DFT results

tetragonal WSnO4 [P4/mmm], +1.2% biaxial strain in the (110) plane by DFT (PBE) → average volume per atom 11.0 Å3/atom [observed: unstrained WSnO4 (Pnna): volume = 13.65 Å³/atom (diffraction)]
corundum-type In2O3, -1.6% biaxial strain in the (0001) plane by PET-MAD-S 1.6 (machine-learned potential) → average volume per atom 12.5 Å3/atom [observed: unstrained In2O3 (R-3c): volume = 12.61 Å³/atom (diffraction)]
orthorhombic SrCa3Zn2N4 [Amm2] by DFT (r2SCAN) → average volume per atom 16.9 Å3/atom
cubic Mg3CuO4 [Pm-3m] by LAK → average volume per atom 9.4 Å3/atom
wurtzite ZnTe, +2.4% biaxial strain in the (0001) plane by PET-OMat-S (machine-learned potential) → average volume per atom 30.7 Å3/atom [observed: unstrained ZnTe (P63mc): volume = 27.59 Å³/atom (diffraction)]
monoclinic C2GeSi [C2/m], at 3 GPa by DFT (PBE) → average volume per atom 11.1 Å3/atom
Ti2Ta3Nb3C4 [P3m1], -1% uniaxial strain along [0001] by DFT (PBEsol) → average volume per atom 13.4 Å3/atom
CdZnSSe [P3m1], +3.6% uniaxial strain along [0001] by DFT (LDA) → average volume per atom 23.2 Å3/atom
monoclinic Pb2LaTaO6 [C2/m] by SevenNet-0 (machine-learned potential) → average volume per atom 15.9 Å3/atom
Zr5CuPb3 [P63/mcm] by DFT (r2SCAN) → average volume per atom 21.9 Å3/atom
ReSTe [F-43m] by DFT (PBE) → average volume per atom 22.0 Å3/atom [observed: volume = 21.11 Å³/atom (296 K, diffraction)]
1T-NiTe2 [P-3m1] by DFT (LDA) → average volume per atom 21.4 Å3/atom [observed: volume = 22.94 Å³/atom (diffraction)]
rhombohedral Al4C3 [R-3m], +1.5% biaxial strain in the (0001) plane by DFT (r2SCAN) → average volume per atom 11.7 Å3/atom [observed: unstrained Al4C3 (R-3m): volume = 11.42 Å³/atom (diffraction)]
trigonal ScCu2InO4 [P-3m1] by DFT (PBE) → average volume per atom 13.6 Å3/atom
rhombohedral GeSnN2 [R-3m], at 5 GPa by DFT (r2SCAN) → average volume per atom 12.6 Å3/atom
InGaP2 [P3m1] by DFT (PBE) → average volume per atom 23.6 Å3/atom
orthorhombic CaZrSn2Si2 [Imm2] by PET-MAD-S 1.6 (machine-learned potential) (remark: doubtful: it relaxed to a cell whose proportions differ from the given one's by over 8%) → average volume per atom 23.3 Å3/atom
orthorhombic TaW3O8 [Pmmm], -1.5% biaxial strain in the (100) plane by DFT (PBEsol) → average volume per atom 11.0 Å3/atom
wurtzite SiGe [P63mc] by GFN1-xTB (tight binding) → average volume per atom 23.2 Å3/atom
trigonal InGaAlP3 [P3m1], +3% biaxial strain in the (0001) plane by DFT (r2SCAN) → average volume per atom 23.1 Å3/atom
hexagonal Rb3Bi [P63/mmc] by DFT (PBE) → average volume per atom 49.1 Å3/atom
8H-SiC, +3% biaxial strain in the (0001) plane by PET-MAD-S 1.6 (machine-learned potential) → average volume per atom 10.9 Å3/atom [observed: unstrained SiC (8-layer polytype, P63mc): volume = 10.34 Å³/atom (diffraction)]
GeSi2O6 [C2] by DFT (PBE) → average volume per atom 13.7 Å3/atom
TiTaRu2 [Fm-3m] by DFT (r2SCAN) → average volume per atom 15.1 Å3/atom